Formula	Symmetry	System	Functional	Remark	Magnetic moment [μ_B/atom]	lab value
hexagonal Mo1 Re1 Te4	P-6m2, No. 187	-	PBE+D3(BJ)	-	0.1	-
tetragonal Ba2 O6 Ta1 Ti1	P4/mmm, No. 123	-	GGA-PBE	-	0.0	-
tetragonal Ca2 Mn2 N1	P4/mmm, No. 123	biaxial ε_∥ = -0.5%, (001) plane	r²SCAN+rVV10	-	0.0	-
tetragonal Cl2 Cu1 H4 O4 Pb2	P4mm, No. 99	biaxial ε_∥ = +2%, (001) plane	GGA-PBEsol	-	0.1	-
L12 MnPt3	Pm-3m, No. 221	-	r²SCAN	-	1.2	saturation moment per atom = 1.03 μB (Cu3Au type, 77 K)
orthorhombic Nb1 O8 Ti1 V2	Cmm2, No. 35	strained +3.38% in shear between [001] and [100]	GGA-PBE	-	0.2	-
antiperovskite Co3SnC	-	biaxial ε_∥ = -1.2%, (001) plane	DFT-LDA	-	0.2	-
HfZr6VN8	P2/m	-	GGA-PBEsol	-	0.1	-
orthorhombic Co1 O4 Rb1 V1	Pna21, No. 33	-	PBE+U	-	0.0	-
orthorhombic B1 Fe1 Ni1	Ima2, No. 46	biaxial ε_∥ = +2.4%, (001) plane	WC	-	0.7	-
FeCoNi	P3m1	-	SCAN	-	1.8	Fe0.333Co0.333Ni0.333 (alloy, Fm-3m): saturation moment per atom = 1.702 μB (5 K, SQUID magnetometry)
tetragonal ordered Zr0.5Ti0.5Cu	P4mm, No. 99	biaxial ε_∥ = +1%, (001) plane	GGA-PBEsol	doubtful	0.2	-